Simulation summary

r²SCAN+rVV10 predicts that SiHCl₃(ads) on clean Co(0001) (molecular adsorbate, areal density 1.19 nm⁻²) (remark: at best metastable, as a reacted form is lower in r2SCAN+rVV10) has a deformation energy of the surface of 0.01 eV, a deformation energy of the adsorbate of 0.00 eV, an interaction energy of the deformed adsorbate and surface of -0.53 eV, a nonlocal dispersion term of the adsorption energy of -0.40 eV, a zero-point energy change on adsorption of 0.00 eV and a highest harmonic wavenumber of the adsorbate of 2295 cm-1.
r²SCAN+rVV10 gives the reaction [C4H9S]* + SiH2I2 → I* + [C4H9S]SiH2I* at a full inhibitor layer of butanethiol (bound by BuSH → C4H9S* + ½ H2; 5.6 per nm²), less one molecule per cell, on clean TiN(100) surface (1.78 nm² supercell) (remark: other bonds change too; the reference layer relaxed to a lower form) a Bader charge of the reacting Ti atom at the transition state of 1.86 e, a Bader charge of the reacting S atom at the transition state of -0.56 e, a Bader charge of the reacting Si atom at the transition state of 2.35 e and a Bader charge of the reacting I atom at the transition state of -0.51 e.
r²SCAN gives interstitial Cu in α-quartz SiO2 (P3221) (in its lowest form at each charge) (remark: the supercell may bias an open shell's anisotropy; not checked against measurements) a lowest principal value of the elastic dipole (positive if it expands the crystal) (charge +2, Fermi level at the valence band top) of -2.0 eV, a middle principal value of the elastic dipole (positive if it expands the crystal) (charge +2, Fermi level at the valence band top) of -1.3 eV and a highest principal value of the elastic dipole (positive if it expands the crystal) (charge +2, Fermi level at the valence band top) of 3.6 eV.
LC-ωPBE-D3(BJ)/SMD//B3LYP-D4 gives the aqueous-phase peroxyacetic acid oxidation of the Si-H bond in a SiH(GeH₃)₂-H cluster representing SiGe (extra explicit H2O: 3, etchant: 1 mol/L, mechanism: one-step oxidation) (remark: this method missed its lab check; B3LYP-D4 and ωB97M-V disagree, so the saddle may be misplaced) a Gibbs energy barrier at 25 °C (largest rise from the reactants or any minimum reached first) of 163.9 kJ/mol and a log10 of the Eyring rate per bond in s⁻¹ (25 °C, 1 mol/L of etchant) of -15.9.
rev-vdW-DF2 gives gaseous In(C15H22BN6) (C15H22BN6 has SMILES Cc1cc(C)n([BH-](n2nc(C)cc2C)n2nc(C)cc2C)n1) (from the crystal with space group Pnma, 4 formula units per primitive cell) a dipole moment of 2.38 D and a mean In-N bond length of 2.430 Å.
r²SCAN gives vacancy-compensated Al-doped Pca2₁ HfO₂ (Al on 6.25% of cation sites, vacancies on 1.56% of O sites) with the dopants filling adjacent cation planes normal to b in turn (Hf₃₀Al₂O₆₃ simulation cell under stress-free conditions, homogeneous 180° switching through the Pbcm structure with oxygen crossing the metal-atom planes) (remark: not checked against measurements) a switching barrier of 187.4 meV per formula unit, an energy of the reversed state relative to the start, with the dopants left in place of 0.0 meV per formula unit and a spontaneous polarization (half the charge switched along c) of 76.1 μC/cm².
HSE06 on r²SCAN+rVV10 geometries predicts that charge-compensated Sb-doped tetragonal ZrO₂ (P42/nmc) with Sb on 12.5% of cation sites and vacancies on 3.12% of O sites (fully relaxed Zr₂₈Sb₄O₆₂ supercell, one special quasi-random structure) (remark: not checked against measurements; the tetragonal cell is distorted, and is tetragonal only on average) has a highest filled level relative to the polar Pca21 phase's (aligned at the anions) of -0.01 eV and a lowest empty level relative to the polar Pca21 phase's (aligned at the anions) of 0.48 eV.
RPBE//rev-vdW-DF2 gives SiHN(C(CH3)(NCH3))(CH3) adsorbed on Si-terminated MnP-type RhSi(011) (axes b < a < c) (remark: the same calculation in rev-vdW-DF2 missed its lab check) a formation energy (against CH4(g), NH3(g), SiH4(g) and H2(g)) of 3.91 eV.
CCSD(T)//ωB97X-D3(BJ) gives the gas-phase dissociation MgH(iPr) → MgH + iPr (remark: not checked against measurements) a bond dissociation energy at 0 K of 2.23 eV.
r²SCAN gives Si solute at the Σ13 (510)/[001] symmetrical tilt grain boundary of bcc Mo (one Mo atom replaced by solute per 0.76 nm² of GB, 2.2 Å from the boundary plane) (remark: this method missed its lab check) a segregation energy from a substitutional site in bulk Mo (negative if bound) of -0.36 eV.
ωB97M-V//ωB97X-D3(BJ) gives GaF(NH₂)⁻(g) → Ga(NH₂)(g) + F⁻(g) (remark: not checked against measurements) a dissociation energy at 0 K of 2.21 eV.
LAK on r²SCAN geometries gives an O atom (bonded to 2 In and 1 Zn; 3.08 Å from the defect) at an O vacancy holding one H (charge +1; as H on metal; the missing O was bonded to 2 In and 1 Ga; nearest metals Ga at 1.7 Å, In at 2.0 Å, In at 2.4 Å, Ga at 3.3 Å and Zn at 3.8 Å) in low-density amorphous InGaZnO₄ (4.75 g/cm³) (remark: such values missed their lab check; a learned potential made the glass) a quadrupole coupling C_Q of ¹⁷O of 5.01 MHz.
HSE predicts that Br_O in A-lanthanum oxide (1a site, nearest neighbours 6 La + 6 O, d_avg = 2.94 Å) (remark: a further charge may be stable; this method missed its lab check) has a lowest stable charge of 0.00 e.
ωB97M-V/C-PCM//B3LYP-D4 predicts that Si–N bond cleavage by aqueous HF₂⁻ in the silicon nitride cluster model Si(NH₂)₂(OH)-N(SiH₃)₂ (3 additional explicit H₂O, etchant at 1 mol L⁻¹, associative reaction path) (remark: this method missed its lab check) has a Gibbs energy of the fourth transition state relative to the separated reactants (Si-N breaks, 25 °C) of 56.7 kJ/mol and a Gibbs energy of the product complex relative to the separated reactants (25 °C) of -43.0 kJ/mol.
r²SCAN predicts that the non-dissociated basal ⟨a⟩ screw dislocation in hexagonal zinc oxide (P6₃mc) (Burgers vector 1/3⟨11-20⟩, line along ⟨11-20⟩, core structure: shuffle set, in the middle of a six-membered ring, dipole array with cores 16 Å apart) (remark: not checked against measurements) has a shortest Zn-O bond (at the core) of 1.96 Å and a longest Zn-O bond (at the core) of 2.06 Å.
r²SCAN+rVV10//rev-vdW-DF2 predicts that the reaction SiF3I* → SiF2I* + F* on Si-terminated hexagonal MoSi2(10-11) (remark: the same calculation in rev-vdW-DF2 missed its lab check; a lower path, on which other bonds change too, may exist; further bonds break past the saddle) has an activation barrier from the adsorbed reactant of 1.14 eV and an energy of the transition state relative to the gas-phase reactant of 0.76 eV.
r²SCAN predicts that orthorhombic Ca₂Pd₂Cd intermetallic (Immm) (a is the shortest and c the longest lattice vector) has a lattice constant a of 4.464 Å, a lattice constant b of 5.892 Å and a lattice constant c of 8.606 Å. Experimentally, it has a = 4.446, b = 5.902, c = 8.631 Å (Guinier powder X-ray diffraction, on the paper's own axes).
LAK gives interstitial H in a stack of amorphous HfO2 between TaN(001) electrodes with 4.8 more O per nm² (1.8 Å from the electrode's outer plane at interface 1, 8.0×10¹³ per cm²) (remark: one site in one model; only its sign was checked against measurements) a shift of the electron barrier (positive if the effective work function rises) of 0.06 eV.
GGA-PBEsol predicts that a (001) superlattice of rutile TiO2 and ZrO2 (1 and 3 cation planes in turn, stress-free, space group Cmmm, the ideal rutile cell's axes a ≤ b, single domain at 0 K and fixed strain) (remark: the same calculation in r2SCAN+rVV10 missed its lab check; undoped rutile TiO2 comes out much too soft) has a mean static permittivity of 77.4, a static permittivity normal to the layers of 91.2, a static permittivity along a of 70.5, a static permittivity along b of 70.5 and a static permittivity along c of 91.2.
RPBE gives a surface Si vacancy on Si-terminated IrSi(011) (MnP structure) (bulk-terminated, minimum-surface-energy termination) (remark: the same calculation in r2SCAN missed its lab check on pure metals' adatoms; the perfect crystal would probably distort at 0 K; a lower path may exist; the crystal distorts easily, so it may depend on the cell) a migration barrier (along [100]) of 2.38 eV.
r²SCAN gives an In atom (bonded to 5 O; 2.90 Å from the defect) at interstitial H (charge +1; as a hydroxyl; nearest metals Zn at 2.2 Å, Ga at 2.4 Å, In at 2.5 Å, In at 2.8 Å and In at 2.9 Å) in amorphous indium gallium zinc oxide with an atomic ratio of In:Ga:Zn = 5:1:3 (remark: not checked against measurements; a learned potential made the glass; without the cell's charged background, about 0.2 eV higher per unit of positive charge; with the core hole its sign may differ) an initial-state In 1s binding-energy shift (relative to its element's mean in the defect-free film) of 0.11 eV and an initial-state In 1s binding-energy shift (relative to the same atom without the defect) of 0.00 eV.
r²SCAN gives the (Al_In–Hᵢ) defect complex in cubic indium oxide (charge +1, C1 symmetry, local vibrational mode: the 2nd highest of 4, a bend or wag of H across its bond to O) a harmonic wavenumber of 989 cm-1 and a harmonic wavenumber (D in place of the defect's H) of 720 cm-1.
TASK on r²SCAN geometries gives diamond-structure Ge (Fd-3m) in which P replaces 0.463% of the atoms (N_P = 2.0×10²⁰ cm⁻³) (non-SOC calculation, ordered array of neutral impurities, host at its undoped r2SCAN lattice constants, conduction band edge defined at L) (remark: the same calculation in HSE06 missed its lab check; the sampled k-points may miss some valleys) a Fermi level above the valence band edge of 0.956 eV, a rise of the absorption edge of 0.271 eV, an optical effective mass of the electrons of 0.143 m_e and a unscreened plasma energy of 1.40 eV.
HSE06 (relaxed in HSE06) gives a substitutional chlorine impurity (Cl_O) in an amorphous oxide of In and Zn in the atomic ratio 5:1 (remark: a learned potential made the glass; not checked against measurements; the sites that gave a value needn't be typical) a standard deviation over sites of the reaction energy of filling the O vacancy (from ½Cl2, charge +2 when empty and +1 when filled, Fermi level at the conduction band minimum) of 0.40 eV and a standard deviation over sites of the reaction energy of filling the O vacancy (from ½Cl2, charge 0 when empty and +1 when filled, Fermi level at the conduction band minimum) of 0.79 eV.